| crystal | space group | system | theory | remark | result | observed |
|---|---|---|---|---|---|---|
| palladium bismuth arsenide Pd6BiAs | R-3m | uniaxially strained by +1.5% along [0001], zero transverse strain | DFT (PBEsol) | - | DOS within ~0.2 eV of E_F 0.619 states/eV per atom; total energy per atom referenced to zero strain 2.538 meV per atom; σ (uniaxial, tension positive) 3.308 GPa | - |
| MnS6F2 | C2/m | -3.6% biaxial strain in the (010) plane | LDA+U | - | net magnetization 0.56 μ_B/atom | - |
| Pt2PdNi4 | R3m | no spin | HSEsol | - | DOS within ~0.4 eV of E_F 0.976 states/eV per atom | - |
| gold rhodium sulfide AuRhS2 | P2/c | - | r2SCAN meta-GGA | - | orientationally averaged effective hole mass (harmonic average) 0.221 m_0; polycrystalline shear modulus in the Voigt-Reuss-Hill approximation 39.29 GPa; VRH Young's modulus 105.8 GPa; Voigt-Reuss-Hill Poisson ratio ν_VRH 0.347; longitudinal wave speed c_L in a polycrystal 4.531 km s⁻¹ | - |
| NbNi4 intermetallic | R-3m | - | r2SCAN+rVV10 | - | mean atomic volume 12.1 Å^3/atom | - |
| Ba2Cl2Fe2OSe2 | I4/mmm | - | DFT (PBEsol) | - | heat of formation -1.41 eV per atom | - |
| titanium zirconium molybdenum sulfide Ti2ZrMoS8 | P2/m | using the Ti2ZrMoSe8 cell parameters | HSEsol | - | largest local spin magnetic moment μ_spin 1.569 Bohr magnetons | - |
| TiMn4In intermetallic | F-43m | - | AM05 | doubtful | calculated energy band gap 0.00 eV | - |
| cadmium metatitanate | Pnma | uniaxial [001] strain of -1.6% | DFT (PBEsol) | - | mean atomic volume 10.9 Å^3/atom | unstrained CdTiO3 (Pna21): volume = 11.03 Å³/atom (diffraction) |
| Cu2Ga2O5Se2Sr3 | I4/mmm | uniaxial [100] strain of +1% | r2SCAN meta-GGA | - | total energy per atom referenced to zero strain 0.484 meV per atom; σ (uniaxial, tension positive) 1.098 GPa | - |
| barium germanide BaGe5 | P6/mmm | - | r2SCAN meta-GGA | - | mass density 6.042 g cm⁻³; average nearest-neighbor distance ⟨d_NN⟩ 2.765 Å; unit-cell parameter a 4.802 Å; lattice constant c 6.889 Å; average Ge-site bond length (first coordination sphere) 2.894 Å | - |
| C4H8N10O8 | P-1 | +0.8% biaxial strain in the (010) plane | r2SCAN+D3(BJ) | - | unit-cell parameter a 5.812 Å; cell length b 7.281 Å; lattice constant c 8.247 Å; mass density 1.881 g cm⁻³; average nearest-neighbor distance ⟨d_NN⟩ 1.198 Å; shortest bond length from C to its first coordination sphere 1.312 Å | C4H8N10O8 (P-1): a = 5.769, b = 7.321, c = 8.406 Å (single crystal, 296 K, single-crystal X-ray diffraction, on the paper's own axes) |